Simulation summary

1. orthorhombic AuBTe₂ (#72): HSE06 calculated band gap 0.00 eV
2. CsSb3Te2 (P-3m1): r2SCAN+rVV10 with independent particles and HSE06's gap electronic permittivity by independent particles 37.28, spread of the onset of absorption between polarisations 0.34 eV, limiting solar efficiency of a film 30 nm thick 14.7 %, absorption coefficient at 589 nm 107.27 per μm
3. tetragonal Hg₂SrLi₂ (#139): PBEsol density 7.37 g/cm³, states at Fermi level 0.63 per eV per atom
4. triclinic TaHg₂OF₄ (#2): r2SCAN+rVV10 with independent particles and HSE06's gap electronic permittivity by independent particles 5.36, spread of the onset of absorption between polarisations 1.30 eV, limiting solar efficiency of a film 500 nm thick 10.5 %, absorption coefficient at 589 nm 0.00 per μm
5. Ba3CaTi4O12 (Amm2): HSE06 calculated band gap 3.46 eV
6. orthorhombic Bi₃Na₂K (#47): r2SCAN+rVV10, from the optical spectrum plasma energy of the free electrons 5.41 eV
7. Na4MgBi2 (R3m): r2SCAN+rVV10 net moment 0.00 μB/atom
8. tetragonal BTO: HSE06 energy of formation -3.23 eV/atom; vs experiment: formation enthalpy = -1660 kJ/mol (298 K, Barin's thermochemical tables)
9. orthorhombic W₂O₃Cl₆ (#35): HSE06 calculated least direct gap 2.95 eV
10. LuHCl (P4/nmm): r2SCAN+rVV10 density 7.45 g/cm³, energy above competing phases 279 meV/atom, cohesive energy 4.08 eV/atom, states at Fermi level 0.49 per eV per atom
11. orthorhombic OsRuGe₃ (#30): r2SCAN+rVV10 volume 15.2 Å³/atom
12. tetragonal CaLi₂SiTe₄ (#121): r²SCAN density 4.22 g/cm³, energy above competing phases 44 meV/atom, cohesive energy 3.30 eV/atom
13. hexagonal Ni₂SrGe (#194): r²SCAN phonon-limited resistivity at 300 K along the best direction 7.85 μΩ cm, ratio of the highest to the lowest resistivity by direction 15.83, phonon-limited resistivity at 77 K by Ziman's formula in r2SCAN 1.96 μΩ cm, rise of the phonon-limited resistivity with temperature at 300 K in r2SCAN 0.356 % per K, Drude lifetime of the electrons at 300 K in r2SCAN 14.8 fs, plasma energy in r2SCAN 5.39 eV
14. rhombohedral Ag₃Cs₃Sb₂ (#166): PBE volume 39.1 Å³/atom
15. cubic Pd₂ScLi (#225): r²SCAN net moment 0.00 μB/atom
16. tetragonal InCuSi₂As₄ (#111): HSE06 energy of formation -0.12 eV/atom